Q: What does hybrid DFT (HSE06) give for orthorhombic InAlB2P4 (Pmm2)?
A: The theoretical smallest direct gap is 1.111 eV.

Q: What does evGW0@PBEsol give for GaAl3N4 (Amm2) (-1% uniaxial strain along [100])?
A: The theoretical smallest direct gap is 4.803 eV.
In experiments on Al0.75Ga0.25N (alloy, wurtzite, P63mc), the band gap is 5.25 eV (film, 300 K, deep-UV photoluminescence).

Q: What does DFT (r2SCAN) give for rhombohedral Sr2AsI (R-3m) (+3% uniaxial strain along [1-100], other dimensions held)?
A: The theoretical smallest direct gap is 1.956 eV.

Q: What does DFT-LDA give for monoclinic K2WO2F4 (C2/m)?
A: The theoretical smallest direct gap is 2.375 eV.

Q: What does hybrid DFT (HSE06) give for CdAl4As4S (R3m) (-0.75% biaxial strain in the (0001) plane)?
A: The theoretical smallest direct gap is 2.418 eV.

Task: estimate the hybrid DFT (HSE06) result for monoclinic Li2In2STe3 (C2).
Answer: theoretical smallest direct gap 2.242 eV and hole mass (harmonic mean over directions) 0.410 m_e

Task: estimate the HISS result for orthorhombic InGaAlAs3 (indium gallium aluminum arsenide) (Pmm2).
Answer: theoretical smallest direct gap 1.678 eV

Q: What does DFT-LDA give for monoclinic AlB2N3 (Cm) (at 5 GPa)?
A: The theoretical smallest direct gap is 3.214 eV.

Q: What does GW (G0W0@r2SCAN) give for BaAg2GeSSe3 (P1) (-1% uniaxial strain along [100])?
A: The theoretical smallest direct gap is 1.580 eV.

Q: What does DFT (PBEsol) give for cristobalite-type aluminum phosphate (I-4) (+2.25% uniaxial strain along [100], other dimensions held)?
A: The theoretical smallest direct gap is 5.662 eV.

Task: estimate the hybrid DFT (HSE06) result for trigonal TlGeSbBr6 (P312).
Answer: theoretical smallest direct gap 2.800 eV

Task: estimate the hybrid DFT (HSE06) result for rhombohedral SnGe4SSe4 (R3m) (-3% uniaxial strain along [0001], other dimensions held).
Answer: theoretical smallest direct gap 0.536 eV, energy relative to the unstrained cell 2.414 meV/atom and uniaxial stress, positive in tension -1.152 GPa

Q: What does BEEF-vdW give for cubic InAl3P4 (indium aluminum phosphide) (P-43m) (on the lattice of InAl3As4)?
A: The theoretical smallest direct gap is 1.500 eV.

Q: What does hybrid DFT (HSE06) give for monoclinic LiSn2I5 (lithium tin iodide) (C2) (+1% uniaxial strain along [100])?
A: The theoretical smallest direct gap is 1.930 eV.

Task: estimate the GW (G0W0@r2SCAN) result for rhombohedral NaAg2GaCl6 (sodium silver gallium chloride) (R3).
Answer: theoretical smallest direct gap 4.386 eV

Q: What does HISS give for rhombohedral CsSbBr6 (R-3)?
A: The theoretical smallest direct gap is 2.833 eV.

Q: What does HISS+SOC give for La3Si2N3O4 (I-4m2)?
A: The theoretical smallest direct gap is 3.502 eV.

Task: estimate the DFT-LDA result for rhombohedral Ba2LaNbO6 (barium lanthanum niobium oxide) (R-3).
Answer: theoretical smallest direct gap 3.229 eV

Q: What does DFT (r2SCAN) give for tetragonal CsMg4PAs2 (P4/mmm) (+2% biaxial strain in the (100) plane)?
A: The theoretical smallest direct gap is 1.761 eV.

Task: estimate the GW (G0W0@HSE06) result for rhombohedral Pb3Sc4O9 (lead scandium oxide) (R-3) (on the lattice of Ba3Sc4O9).
Answer: theoretical smallest direct gap 3.529 eV

Task: estimate the AM05 result for Ga4AlP3As2 (R3m).
Answer: theoretical smallest direct gap 1.264 eV

Task: estimate the DFT (PBEsol) result for beta-cristobalite-type GeO2 (I-42d) (+3% biaxial strain in the (001) plane).
Answer: theoretical smallest direct gap 3.856 eV
In experiments on unstrained GeO2 (rutile, P42/mnm), the band gap is 4.6 eV.

Q: What does r2SCANh+SOC give for orthorhombic Au3AsS4 (Pmn21) (remark: doubtful)?
A: The theoretical smallest direct gap is 0.477 eV.

Task: estimate the hybrid DFT (HSE06) result for trigonal Ge5Si (P3m1) (+1.6% uniaxial strain along [0001]).
Answer: theoretical smallest direct gap 1.089 eV